Computed values

We ran r²SCAN on Al in Fm-3m (-2.4% uniaxial strain along [111]) (remark: doubtful: the cell may not be fully relaxed) and found that its electrical resistivity at 300 K is 2.0 μΩ-cm. Experimentally, unstrained Al (Fm-3m) has a resistivity of 2.65 μΩ cm (polycrystal, 293 K, handbook value).